DFT results

| compound | space group | case | experiment | method | result |
|---|---|---|---|---|---|
| AlInO$_{3}$ | R3c, no. 161 | - | - | HSE06@PBE | calculated largest E$_{g}$ near the Fermi energy 4.034 eV; calculated E$_{gap}$ (HOMO-LUMO) 4.034 eV |
| HfS$_{4}$Zr | P2/m, no. 10 | neutral Zr-on-Hf antisite, 24-atom supercell | - | r2SCAN+D3(BJ) | average displacement of first-nearest-neighbor atoms away from the defect site 0.024 Å; largest host-atom relaxation distance 0.025 Å |
| (11$\bar{2}$0) GeSi$_{2}$Sn surface | P3m1, no. 156 | H-passivated thin film, t = 8.1 Å | - | DFT-PBEsol | film thickness t between the outermost non-hydrogen atom centers 6.305 Å; smallest separation between two non-hydrogen atoms 2.358 Å |
| ZrNCl | R-3m | neutral Zr vacancy, 24-atom cell, from the pure elements | - | PET-OMat-S+D3(BJ) (machine-learned potential) | energy of formation 12.46 eV |
| (0 1 0) Al$_{3}$AsPSb surface | Cm, no. 8 | 6.1 Å slab | - | DFT-PBEsol | calculated lowest direct bandgap 0.333 eV |
| CdS | Imm2 | Mn substituting for Cd, under -1% of biaxial strain in the (110) plane, 1 in 16 | - | RPBE | net spin magnetization integrated over the cell 5 Bohr magnetons; maximum local spin moment 4.549 Bohr magnetons |
| (0 1 0) MnP-type PdSi surface | Pnma, no. 62 | 5.2 Å slab | - | DFT-PBEsol | electron work function 4.63 eV |
| MnFe2CoNi2 | P2/m | (001) surface, 6.1 Å film | - | DFT-PBE | electron work function 4.77 eV |
| t-O$_{2}$Zr | - | - | volume = 11.16 Å³/atom (diffraction) | MACE-MPA-0+D3(BJ) (machine-learned potential) | mean atomic volume 11.5 A^3/atom |
| D022 VNi3 | I4/mmm | (100) surface, 7.0 Å film | - | DFT-PBE | electron work function 4.63 eV |
| Ge$_{2}$S$_{5}$Sb$_{2}$ | P$\bar{3}$m1, no. 164 | nanosheet, 2 layers thick | - | DFT (LDA) | IP 5.34 eV |
| F$_{2}$P$_{2}$PtZr | Pm, no. 6 | - | - | PBE+D3(BJ) | calculated density 5.949 g/cm³; mean nearest-neighbor separation 2.158 Å; lattice angle β of the conventional cell 92.04 deg |